BeCd2STe2 [P63mc], fixed BeZn2STe2 cell by TASK => theoretical smallest direct gap 1.654 eV
Ge2RuNbO6 [R3] by rVV10 => volume 14.4 Å³/atom
MgPd3Ag2 [P-3m1] by EAM (force field) => elastic constant C11 190.9 GPa, elastic constant C12 96.32 GPa, elastic constant C13 69.24 GPa, elastic constant C33 205.0 GPa, elastic constant C44 19.18 GPa
BaAl2SiSe6 [P1], +1.2% biaxial strain in the (010) plane by hybrid DFT (HSE06) => volume 27.4 Å³/atom
ordered Cd0.25Zn0.75Te [Pmm2] by sX-LDA => theoretical band gap 1.70 eV
HfTiZn [P4/nmm] by DFT (PBEsol) => formation energy -0.16 eV/atom
LiZnNO4 [I-4] by DFT (PBEsol) => electron effective mass 0.59 m_e
MgPt2Ni [Cmmm], sheared by +4.5% between the [010] and [100] axes by hybrid DFT (HSE06) (remark: doubtful) => energy relative to the unstrained cell 2.900 meV/atom, shear stress 5.244 GPa
zincblende indium phosphide [F-43m] by DFT (PBEsol) => volume 25.3 Å³/atom [experiment: volume = 25.03 Å³/atom (diffraction)]
MoNb3C2N2 [P3m1] by BEEF-vdW => volume 11.0 Å³/atom
ordered ScGa0.5Al0.5 [Pmma] by hybrid DFT (HSE06) => theoretical band gap 0.00 eV
ScAuTe3 [Cmc21] by SOGGA11 (remark: doubtful: it includes the strain energy of another functional's geometry) => formation energy -0.58 eV/atom
SnZnS2 [R-3m] by DFT (LDA) => lowest optical phonon at the zone centre (negative if imaginary) -59.32 cm⁻¹
SrLiBi [I41md] by HISS => theoretical band gap 0.89 eV
Nb2FePtSn2 [I-42d], ε_biax = +1.5% in the (100) plane by r2SCAN+rVV10 => volume 19.1 Å³/atom
InAlTe3 [P21/m] by HSE06+D3 => lattice constant a 8.336 Å, lattice constant b 4.117 Å, lattice constant c 10.58 Å, density 4.921 g/cm³, mean distance to the nearest neighbour 2.687 Å, β of the conventional cell 102.7 °
Rh5Sn [Cmmm] by DFT (r2SCAN) => theoretical band gap 0.00 eV
LaSc3S4 [Pm-3m], ε_biax = -0.75% in the (001) plane by WC => density of states within about 0.2 eV of the Fermi level 0.547 states/eV per atom, energy relative to the unstrained cell 1.891 meV/atom, mean in-plane stress, positive in tension -2.061 GPa
ZnMn4S2Te3 [R3m], fixed ZnCd4S2Te3 cell by PBEsol+DMFT => largest lasting moment of a d shell in the paramagnet 4.862 μB, largest instantaneous moment of a d shell 4.876 μB
MgSbTe2Br [C2/m] by DFT (LDA) => theoretical band gap 1.11 eV
Ta2TiCN2 [Ama2] by hybrid DFT (HSE06) => theoretical band gap 0.00 eV
GaGeAs [R-3m] by optPBE-vdW => formation energy -0.15 eV/atom
CaCu2Al [P63/mmc] by DFT (r2SCAN) => volume 19.2 Å³/atom
TiCoNi [Imma] by PET-OMat-S (machine-learned potential) => volume 12.4 Å³/atom
TaPd3 [P63/mmc] by DFT (PBEsol) => density of states within about 0.2 eV of the Fermi level 0.485 states/eV per atom
TiNb2Ga [P42/mmc] by DFT (PBEsol) => density of states within about 0.2 eV of the Fermi level 1.335 states/eV per atom
ZrRuAu2 [P4/mmm] by DFT (r2SCAN) => density of states within about 0.2 eV of the Fermi level 0.168 states/eV per atom, mean Fermi velocity 4.148 10⁵ m/s, Drude plasma energy (mean over directions) 2.557 eV, Drude plasma energy (in the basal plane) 2.515 eV, Drude plasma energy (along c) 2.639 eV, resistivity times mean free path, ρλ (mean over directions) 45.29 10⁻¹⁶ Ω m²
Pt3Tl [Pm-3m] by DFT (r2SCAN) => volume 16.8 Å³/atom
CaMg2Pd3 [P4/mmm] by MACE-MPA-0 (machine-learned potential) => formation energy -0.69 eV/atom
K2LiAlH6 [Fm-3m], under 3 GPa pressure by QSGW => theoretical band gap 5.93 eV
Hf2ZrTiN4 [P4mm] by DFT (PBEsol) => elastic constant C33 600.1 GPa, elastic constant C44 129.6 GPa, Poisson's ratio (Hill average) 0.245, longitudinal speed of sound in a polycrystal 6.962 km/s, transverse speed of sound in a polycrystal 4.045 km/s, elastic Debye temperature 599.4 K
ScRh3B2 [P6/mmm] by PET-OMAD-S (machine-learned potential) => formation energy -0.70 eV/atom